Calculated properties

vdW-DF-cx gives the tetragonal SiSn(001) surface (space group P4₃22) (8.9 Å film with H-terminated surfaces) a calculated smallest valence-to-conduction band gap at the same k-point of 1.337 eV.
HSE06 gives the rhombohedral Cd₄S₃Te(112̄0) surface (space group R3m) (10.6 Å thin film) a calculated smallest valence-to-conduction band gap at the same k-point of 1.924 eV.
HISS gives the rhombohedral RhAl₃S₆(112̄0) surface (space group R3̄) (6.0 Å thin film) a calculated smallest valence-to-conduction band gap at the same k-point of 1.835 eV.
vdW-DF2 gives the monoclinic AgH₃NBr(010) surface (space group P2₁/m) (14.8 Å thin film) a calculated smallest valence-to-conduction band gap at the same k-point of 2.318 eV.
HISS gives the (10-11) surface of A-type Y2O3 (space group P-3m1) (5.5 Å film) a calculated smallest valence-to-conduction band gap at the same k-point of 3.066 eV. Experiment gives bulk Y2O3 (Ia-3) a band gap of 5.6 eV (approximate).
HSE06 predicts that monoclinic Ba₂BiSbO₆ (space group C2/m) has a calculated smallest valence-to-conduction band gap at the same k-point of 4.001 eV.
GGA-PBEsol predicts that the (110) face of triclinic KHSeO₃ (potassium biselenite) (space group P1̄) (10.0 Å thin film) has a calculated smallest valence-to-conduction band gap at the same k-point of 4.185 eV.
HSE06 gives the tetragonal MgAg₂SiTe₄(100) surface (space group I4̄2m) (6.3 Å thin film) (remark: doubtful: the cells may differ in a second way, such as a distortion that only some of them made, so their differences needn't come from the stated change) a calculated smallest valence-to-conduction band gap at the same k-point of 2.624 eV.
HISS predicts that the monoclinic ScSbO₄(001) surface (space group P2₁/c) (10.5 Å thin film) has a calculated smallest valence-to-conduction band gap at the same k-point of 4.782 eV.
TASK gives a sheet of ScTaO4 (space group P2/m) (2 layers) a calculated smallest valence-to-conduction band gap at the same k-point of 4.728 eV.
HSE06 gives the orthorhombic BaCdS₂(001) surface (space group Pnma) (20.7 Å thin film) a calculated smallest valence-to-conduction band gap at the same k-point of 2.503 eV.
GGA-PBEsol gives the (100) surface of In2Ga2S3Se3 (space group C2) (14.3 Å film) a calculated smallest valence-to-conduction band gap at the same k-point of 0.408 eV.
LDA+SOC predicts that 2H-cadmium diiodide has a calculated smallest valence-to-conduction band gap at the same k-point of 1.946 eV. In the lab, CdI2 (P63mc) shows a smallest direct gap of 3.8 eV (at an unstated temperature, by optical reflectivity, on a single crystal).
HSE06 predicts that the (001) surface of Pb3Sn2SeTe4 (space group I4/mmm) (15.8 Å film) has a calculated smallest valence-to-conduction band gap at the same k-point of 0.690 eV.
HSE06 gives orthorhombic Cu₂O₃ (copper sesquioxide) (space group Fdd2) a calculated smallest valence-to-conduction band gap at the same k-point of 1.556 eV.
HISS predicts that the tetragonal Tl₂SeI₄(101) surface (space group I4/mmm) (17.6 Å thin film) has a calculated smallest valence-to-conduction band gap at the same k-point of 2.530 eV.